formula & space group & case & functional & remark & calculated band gap [eV] & experiment \\
\hline
FeCo3Ga2 & P4/mmm & (110) surface, 8.0 Å film & HSE & - & 0.00 & - \\
KTmS$_{2}$ & R$\bar{3}$m, No. 166 & - & HSE12 & doubtful & 3.51 & - \\
CoPt2Cu & I4/mmm & (100) surface, 5.7 Å film & GGA-PBEsol & - & 0.00 & - \\
zinc diphosphide & Pna2$_{1}$, No. 33 & - & HSE & - & 2.22 & ZnP2 (P43212): band gap = 2.1 eV (single crystal, indirect gap) \\
Sr$_{2}$Pd$_{3}$ (1 1 0) & Cmce, No. 64 & film thickness 9.7 Å & HSE & - & 0.00 & - \\
Ba$_{2}$AuCu (1 1 0) & Fm$\bar{3}$m, No. 225 & film thickness 11.0 Å & HSE & - & 0.00 & - \\
V$_{4}$MoPt$_{5}$ (1 1 0) & P4/mmm, No. 123 & film thickness 3.8 Å & HSE & - & 0.00 & - \\
Sc4Cu4Al4In3Sn & Immm & - & r²SCAN & - & 0.00 & - \\